At the BEEF-vdW level, tetragonal TiFe2Sn (P4/mmm, No. 123) (on the lattice of TiFe2Al) shows a largest atomic spin magnetic moment of 0.000 μB.

At the hybrid DFT (HSE06) level, trigonal Mg3Zn3S2Se4 (P3m1, No. 156) (at 1 GPa) shows a volume change of -1.629 %.

According to DFT (PBEsol), orthorhombic Zr2FeRh (Cmmm, No. 65) has a ΔEf of -0.51 eV per atom.

According to PBEsol+DMFT, MnAl (Pm-3m) (+2.4% biaxial strain in the (001) plane, other dimensions held) has a calculated VBM–CBM gap of 0.00 eV.

According to DFT (r2SCAN), monoclinic SrCaTeO5 (Cm, No. 8) has an electron effective mass of 0.58 m_e.

At the SevenNet-l3i5 (machine-learned potential) level, rhombohedral CaSnC2O6 (R-3, No. 148) (+3% biaxial strain in the (0001) plane) shows a mean atomic volume of 13.9 A^3/atom.

At the DFT (r2SCAN) level, monoclinic GaBr2I (C2/m, No. 12) (remark: doubtful) shows an orientationally averaged effective hole mass (harmonic average) of 8.267 m_e.

According to rSCAN, Nb3CoNi2Si3 (P3m1) has a DOS near EF (about ±0.2 eV) of 0.481 states/eV per atom.

According to DFT-LDA, güggenite (MgCu2O3) (+4.5% shear strain between [001] and [010]) has a DOS near EF (about ±0.4 eV) of 0.390 states/eV per atom, a strain-induced change in total energy of 2.681 meV/atom and a shearing stress of 1.993 GPa.

At the DFT (PBEsol) level, tetragonal Au5Ni2 (I4/mmm, No. 139) (at 2 GPa) (remark: doubtful) shows a magnetization M of 0.11 μ_B/atom.

At the DFT (PBEsol) level, orthorhombic Pb3SnSeTe2S (Pmm2, No. 25) (+1.6% biaxial strain in the (001) plane) shows a strain-induced change in total energy of 4.099 meV/atom and an average in-plane stress (tensile positive) of 1.381 GPa.

At the DFT (PBEsol) level, monoclinic HfMoSn2S8 (C2/m, No. 12) shows a DOS near EF (about ±0.4 eV) of 0.455 states/eV per atom.

According to optB88-vdW, sellaite (MgF2) (-1% biaxial strain in the (001) plane) (remark: doubtful: the differences between the cells may be largely numerical noise or rounding; without LO-TO splitting) has a highest optical phonon frequency at Γ of 530 cm-1. Experimentally, unstrained MgF2 (rutile, P42/mnm) has a highest zone-centre phonon of 511.2 cm⁻¹ (single crystal, 300 K, Raman spectroscopy).

According to PBEsol+SOC, cubic Co2FeSi (Fm-3m, No. 225) (+3.6% shear strain between [001] and [110]) (remark: doubtful: the average over energy may be far from the value at the Fermi level itself, and can even change the other way) has a DOS near EF (about ±0.2 eV) of 1.174 states/eV per atom.

At the DFT (PBEsol) level, tetragonal EuCuAs (I4_1md, No. 109) shows a magnetization M of 2.33 μ_B/atom. When EuCuAs (hexagonal BeZrSi-type, P63/mmc) is measured, the saturation moment per atom is 2.353 μB (single crystal, in a saturating field, 2 K, magnetometry).

At the r2SCAN+D3(BJ) level, orthorhombic B4NP2As (Pmm2, No. 25) (at 3 GPa) shows a mean atomic volume of 13.5 A^3/atom.

At the hybrid DFT (HSE06) level, monoclinic CoAl2Si2 (C2/m, No. 12) shows a calculated VBM–CBM gap of 0.00 eV.

According to DFT (PBEsol), CdHg2Zn2S5 (R3m) (at 4 GPa) has an electron effective mass of 0.07 m_e.

According to r2SCANh, monoclinic W3Se3S2Te (Cm, No. 8) (+6.75% shear strain between [100] and [010]) has a strong optical absorption onset E_onset at 10 μm⁻¹ of 2.352 eV, a reflectivity at 589 nm of 36.35 %, a 589 nm refractive index of 4.037, an Im(ñ) at 589 nm of 0.032, a 193 nm refractive index of 2.337 and an Im(ñ) at 193 nm of 2.422.

According to DFT-LDA, rhombohedral InSbSeTe2 (R3m, No. 160) has a mean atomic volume of 28.0 A^3/atom.

According to DFT (PBEsol), orthorhombic Ba2AgAuIn (Imm2, No. 44) (+1.2% uniaxial strain along [010]) has a calculated VBM–CBM gap of 0.00 eV.

At the DFT (r2SCAN) level, tetragonal RhCo3Ag3Cu (P-4m2, No. 115) shows a magnetization M of 0.83 μ_B/atom.

At the PET-OMAD-S (machine-learned potential) level, rhombohedral Nb2V3Mo (R-3m, No. 166) (-3% biaxial strain in the (0001) plane) shows a mean atomic volume of 14.8 A^3/atom.

At the DFT (r2SCAN) level, hexagonal SnGe (P6_3mc, No. 186) shows a ΔEf of 0.05 eV per atom.